Computed values

We ran r²SCAN+rVV10 on SrMgSn (space group No. 62) and found that its volume is 29.2 Å3/atom. Experimentally, it has a volume of 29.35 Å³/atom (diffraction).

When K2LuF5 (space group No. 63) is calculated with r²SCAN+rVV10, the volume is 16.2 Å3/atom.

We ran r2SCAN on Be(OH)F (space group No. 9) and found that its volume is 8.7 Å3/atom.

When CaHgOBr2 (space group No. 14) is calculated with r²SCAN+rVV10, the volume is 24.1 Å3/atom.